Simulation summary

Sr2ZrTiO6 in #53 was studied in PBE, where its volume per atom equals 13 Å^3/atom. HfZrSiN3 in #156 was studied in r2SCAN, where its volume per atom equals 10 Å^3/atom. Within PBEsol, Ni3CuIn2 in #187 (P = 12 GPa) is found to have a volume per atom of 13 Å^3/atom. Sb4O5S5 in #2 was studied in PBE, where its volume per atom equals 24 Å^3/atom. Within PBE+D3(BJ), Ca2As in #225 is found to have a volume per atom of 27 Å^3/atom. Within MACE-MPA-0 (machine-learned potential), tetragonal copper tetraiodomercurate ((100) in-plane biaxial strain of -1.2%) is found to have a volume per atom of 35 Å^3/atom. Experimentally, unstrained Cu2HgI4 (I-42m) has a volume of 32.45 Å³/atom (diffraction). TiCrI6 in #146 was studied in rVV10, where its volume per atom equals 35 Å^3/atom. cubic boron monoarsenide (P = 3 GPa) was studied in PBEsol, where its volume per atom equals 13 Å^3/atom. Measurements on BAs (F-43m) at ambient pressure find a volume of 13.63 Å³/atom (diffraction).